r²SCAN gives Pb2HgH6 in No. 139 an average volume per atom of 13 Å³/atom.
PBEsol predicts that SbBN2 in No. 156 has an average volume per atom of 11 Å³/atom.
EAM (force field) gives CoAg3 in R-3m an average volume per atom of 16 Å³/atom.
MACE-MPA-0 (machine-learned potential) gives scandium niobate in No. 115 an average volume per atom of 11 Å³/atom.
PBE predicts that Pt3Zn3AlSn in Amm2 (at 3 GPa) has an average volume per atom of 16 Å³/atom.
LDA+SOC gives Al4P2AsSb in Pmm2 an average volume per atom of 23 Å³/atom.
PBE+D3(BJ) predicts that 1T-titanium diselenide in No. 164 (under 2 GPa) has an average volume per atom of 20 Å³/atom. Experimentally, TiSe2 (P-3m1) at ambient pressure has a volume of 21.60 Å³/atom (diffraction).
rigid-ion Morse (force field) predicts that Ba3Zr2O7 in No. 139 has an average volume per atom of 16 Å³/atom.
MACE-MPA-0 (machine-learned potential) predicts that anatase iridium oxide in No. 141 has an average volume per atom of 13 Å³/atom. As measured, IrO2 (P42/mnm) has a volume of 10.68 Å³/atom (diffraction).
PET-OMat-S (machine-learned potential) gives BaPbSr2Hf4O12 in I4/mmm (+0.5% biaxial strain in the (001) plane) an average volume per atom of 14 Å³/atom.
r²SCAN gives CdZn3S4 in No. 156 (-1.2% strain applied along the [1-100] axis) an average volume per atom of 21 Å³/atom.
PBE predicts that SnGe3Se4 in No. 65 has an average volume per atom of 24 Å³/atom.
LDA gives wurtzite GaSb in P63mc an average volume per atom of 28 Å³/atom.
PBEsol predicts that TiTaMoSi6 in No. 3 has an average volume per atom of 14 Å³/atom.
PBEsol predicts that Ta4NbN5 in Amm2 (-1% biaxial strain in the (001) plane) has an average volume per atom of 10 Å³/atom.
PET-MAD-S 1.6 (machine-learned potential) gives Sc2InAlN4 in No. 160 (R3m ordered phase, 30% dissimilar pairs) an average volume per atom of 11 Å³/atom.
rev-vdW-DF2 gives tantalum digermanide in No. 139 an average volume per atom of 17 Å³/atom. Experiment gives TaGe2 (P6222) a volume of 15.79 Å³/atom (diffraction).
r²SCAN gives ZrTaF6 in Fm-3m an average volume per atom of 18 Å³/atom.
LDA predicts that Ag3In4Sn in No. 6 (+1% strain applied along the [001] axis) has an average volume per atom of 22 Å³/atom.
PBEsol gives magnesium metasilicate in No. 8 (under 2.5 GPa) an average volume per atom of 10 Å³/atom. In the lab, MgSiO3 (Pbca) at ambient pressure shows a volume of 10.41 Å³/atom (diffraction).
r²SCAN predicts that GaBP2 in No. 115 has an average volume per atom of 16 Å³/atom.
r²SCAN gives Hg3Cd3STe5 in No. 47 (under 3 GPa) an average volume per atom of 26 Å³/atom.
PBEsol gives cadmium pyroantimonate in No. 227 an average volume per atom of 13 Å³/atom.
AM05 predicts that BaSrO2 in R-3m has an average volume per atom of 19 Å³/atom.
GFN1-xTB (tight binding) predicts that In2Al3P2As3 in No. 160 has an average volume per atom of 23 Å³/atom.
PET-OMat-S (machine-learned potential) predicts that Pb3Ge2Se5 in No. 166 has an average volume per atom of 27 Å³/atom.
r²SCAN gives CdSn2O3 in C2/m (+1.2% uniaxial strain along [010]) an average volume per atom of 18 Å³/atom.
PET-OMat-S (machine-learned potential) gives Ni3Sn2Bi2 in No. 8 (+3% strain applied along the [100] axis) an average volume per atom of 20 Å³/atom.
PET-MAD-S 1.6 (machine-learned potential) gives CuGa2GeN4 in P-6m2 an average volume per atom of 11 Å³/atom.
PET-OMAD-S (machine-learned potential) gives Ta3SbO10 in No. 25 (-1.2% strain applied along the [001] axis) an average volume per atom of 14 Å³/atom.
PET-MAD-S 1.6 (machine-learned potential) gives InAsAl2P4 in No. 156 an average volume per atom of 22 Å³/atom.
vdW-DF-cx predicts that Li2CuInAs2 in No. 160 (under 10 GPa) has an average volume per atom of 17 Å³/atom.